Calculated properties

formula & symmetry & system & method & remark & result & experiment \\
\hline
CaLi₂AsP & I4mm, #107 & - & SCAN+rVV10 & - & DOS within ~0.2 eV of EF 0.079 states/eV per atom & - \\
Ni₇Sb & Fm3̄m, #225 & - & DFT (LDA) & - & DOS within ~0.2 eV of EF 1.438 states/eV per atom; spin polarisation in the vicinity of the Fermi level -49.02 %; maximum local spin moment 0.472 Bohr magnetons & - \\
TiCo2PtSi5 & P3m1 & on the lattice of TiCo2NiSi5 & DFT (r2SCAN) & - & DOS within ~0.2 eV of EF 0.358 states/eV per atom & - \\
VNiGe & I4/mmm, #139 & - & WC & - & DOS within ~0.2 eV of EF 0.995 states/eV per atom & - \\
La2Rh4FeAs3 & P-4m2 & - & hybrid DFT (HSE06) & - & DOS within ~0.2 eV of EF 0.323 states/eV per atom; spin polarisation in the vicinity of the Fermi level -34.57 %; maximum local spin moment 3.348 Bohr magnetons & - \\
Nb₄Ta₅ & Fmmm, #69 & ε = -2.25% along [010], all other strain components zero & DFT (PBEsol) & - & DOS within ~0.2 eV of EF 1.361 states/eV per atom; E_strain 7.979 meV per atom; uniaxial normal stress (compression negative) -6.780 GPa & - \\
Gd₃S₂F₄ & I4/mmm, #139 & - & hybrid DFT (HSE06) & - & DOS within ~0.2 eV of EF 0.163 states/eV per atom; spin polarisation in the vicinity of the Fermi level 54.64 %; maximum local spin moment 7.030 Bohr magnetons & - \\
YCa₃ & Cmmm, #65 & at 6 gigapascals & DFT (r2SCAN) & - & DOS within ~0.2 eV of EF 1.403 states/eV per atom; Fermi-surface average of vF 1.907 10⁵ m/s & - \\
Nb₃Te₂ & I4/mmm, #139 & ε = +1.5% along [110], all other strain components zero & r2SCAN+D3(BJ) & - & DOS within ~0.2 eV of EF 0.480 states/eV per atom; E_strain 3.235 meV per atom; uniaxial normal stress (compression negative) 3.273 GPa & - \\
Mo₃W₄ & I4/mmm, #139 & uniaxial strain ε = -1% along [110] & DFT (PBEsol) & doubtful & DOS within ~0.2 eV of EF 0.487 states/eV per atom & - \\
RuSrO₃ & Imma, #74 & biaxially strained by +2% in the (010) plane & DFT (r2SCAN) & - & DOS within ~0.2 eV of EF 0.270 states/eV per atom; spin polarisation in the vicinity of the Fermi level -89.82 %; maximum local spin moment 1.438 Bohr magnetons; avg. in-plane stress (+ = tension) 7.306 GPa & unstrained RuSrO3 (Pnma): ordered moment = 1.4 μB (for Ru, neutron powder diffraction) \\
Ti3Se4Te2 & P3m1 & at 3 GPa & DFT (LDA) & - & DOS within ~0.2 eV of EF 0.584 states/eV per atom & - \\
Ta₂PbBaO₆ & P4/mmm, #123 & biaxially strained by +1% in the (001) plane & DFT (PBEsol) & - & DOS within ~0.2 eV of EF 0.343 states/eV per atom; E_strain 3.337 meV per atom; avg. in-plane stress (+ = tension) 4.104 GPa & - \\
Ag₂Ni₂CoRh & Cm, #8 & - & hybrid DFT (HSE06) & - & DOS within ~0.2 eV of EF 0.389 states/eV per atom; spin polarisation in the vicinity of the Fermi level -35.67 %; maximum local spin moment 2.295 Bohr magnetons & - \\
Rb2Sc2P2S & I4/mmm & - & DFT (LDA) & - & DOS within ~0.2 eV of EF 0.335 states/eV per atom & - \\
V2IrRh & Cmmm & +1.8% shear strain between [100] and [001] & HISS & - & DOS within ~0.2 eV of EF 0.157 states/eV per atom & - \\
SiMnSe4 & C2/m & on the lattice of TiMnSe4 & optPBE-vdW & - & DOS within ~0.2 eV of EF 0.205 states/eV per atom; spin polarisation in the vicinity of the Fermi level -5.89 %; maximum local spin moment 2.895 Bohr magnetons & - \\
Pd₃TeS₃Se₂ & P3m1, #156 & - & rev-vdW-DF2 & - & DOS within ~0.2 eV of EF 0.430 states/eV per atom & - \\
HfMo2Mn & F-43m & - & DFT (PBEsol) & - & DOS within ~0.2 eV of EF 0.752 states/eV per atom; Fermi-surface average of vF 4.083 10⁵ m/s & - \\
SbB₂NAs₂ & Imm2, #44 & at 3 gigapascals & HSE06+D3(BJ) & - & DOS within ~0.2 eV of EF 0.169 states/eV per atom & - \\
Ru3Ga2B2 & Cmmm & +3.6% uniaxial strain along [001], other dimensions held & r2SCAN+SOC & - & DOS within ~0.2 eV of EF 0.520 states/eV per atom & - \\
AgInTeSe & P2/m, #10 & - & DFT (PBEsol) & - & DOS within ~0.2 eV of EF 0.236 states/eV per atom & - \\
Au₂Rh₃IrLa₄ & Cm, #8 & uniaxial strain ε = +0.75% along [100] & r2SCAN+SOC & - & DOS within ~0.2 eV of EF 0.613 states/eV per atom & - \\
marcasite RhN₂ & - & uniaxial strain ε = +1.6% along [010] & DFT (PBEsol) & - & DOS within ~0.2 eV of EF 0.474 states/eV per atom; E_strain 4.162 meV per atom; uniaxial normal stress (compression negative) 9.636 GPa & - \\